Computed values

GGA-PBEsol run on TaWCr2 (space group Fm-3m) finished: volume per atom = 13.9 A^3/atom
r²SCAN run on Ba2Y2LiCuSe6 (space group Pm) finished: volume per atom = 27.6 A^3/atom
GGA-PBEsol run on Pt8AgAu (space group P2/m) finished: volume per atom = 15.3 A^3/atom
r²SCAN run on Ba3W2O9 (space group R-3c) finished: volume per atom = 14.9 A^3/atom; vs measured: volume 14.80 Å³/atom (diffraction)